Simulation summary

Task: estimate the r2SCAN+D3(BJ) result for SbSBr (space group Pnma) (+2.4% biaxial strain in the (100) plane).
Answer: hole effective mass (harmonic mean over directions) 0.820 m_0

Task: estimate the CHGNet 0.3.0 (machine-learned potential) result for Rh (space group Fm-3m).
Answer: V/N 14.2 A^3/atom
As measured, it has a volume of 13.75 Å³/atom (diffraction).

Task: estimate the PBE0@PBE result for AgMgBO3 (space group P63/mmc).
Answer: theoretical E_gap 3.14 eV

Q: What does PET-MAD-S 1.6 (machine-learned potential) give for Ge7C (space group Amm2)?
A: The frequency of the lowest Γ-point optical mode (negative values denote imaginary frequencies) is 39.05 1/cm.

Q: What does PBE give for an ultrathin sheet of tantalum vanadium niobium sulfide (TaVNb2S8) (biaxially strained in plane by +2.4%)?
A: The work function φ is 5.46 eV.

Q: What does MACE-MPA-0 (machine-learned potential) give for sodium yttrium oxide (space group I41/amd) (remark: without LO-TO splitting)?
A: The highest optical phonon frequency at Γ is 394 1/cm.

Task: estimate the r2SCAN result for magnesium phosphide (space group Pn-3m) (biaxially strained by +1.5% in the (111) plane) (remark: without LO-TO splitting).
Answer: highest optical phonon frequency at Γ 387 1/cm

Q: What does MACE-MPA-0 (machine-learned potential) give for hafnium molybdenum nitride (HfMo5N6) (space group P-31m)?
A: The modulus of rigidity (Hill average) is 170.4 GPa, the VRH Young's modulus is 444.0 GPa, the stiffness matrix element C11 is 551.7 GPa, the stiffness matrix element C12 is 253.7 GPa, the stiffness matrix element C13 is 255.6 GPa and the stiffness matrix element C33 is 773.6 GPa.